Simulation summary

Task: estimate the GGA-PBEsol result for orthorhombic HgSTe4 [No. 59].
Answer: mean atomic volume 29.8 Å^3/atom

Task: estimate the PET-OMat-S (machine-learned potential) result for orthorhombic HfSi4Ta [No. 22].
Answer: mean atomic volume 15.4 Å^3/atom

Q: What does PET-OMAD-S (machine-learned potential) give for tetragonal AsIn4N2P [No. 121]?
A: The mean atomic volume is 20.6 Å^3/atom.

Q: What does PET-OMAD-S (machine-learned potential) give for rhombohedral AgInTe2 [No. 160] (-2.4% equibiaxial strain in (11-20))?
A: The mean atomic volume is 26.0 Å^3/atom.
As measured, unstrained AgInTe2 (I-42d) has a volume of 33.02 Å³/atom (diffraction).

Q: What does DFT-LDA give for orthorhombic ordered Cd0.5Mg0.5BrI [No. 25]?
A: The mean atomic volume is 33.9 Å^3/atom.

Task: estimate the rigid-ion Morse (force field) result for rhombohedral BaFe2O6Zr [No. 146].
Answer: mean atomic volume 12.3 Å^3/atom

Q: What does SevenNet-0 (machine-learned potential) give for monoclinic ordered Mg0.375Cd0.125Zn0.5O [No. 6]?
A: The mean atomic volume is 12.9 Å^3/atom.

Q: What does LAK give for Si2C3 [I-4m2]?
A: The mean atomic volume is 9.5 Å^3/atom.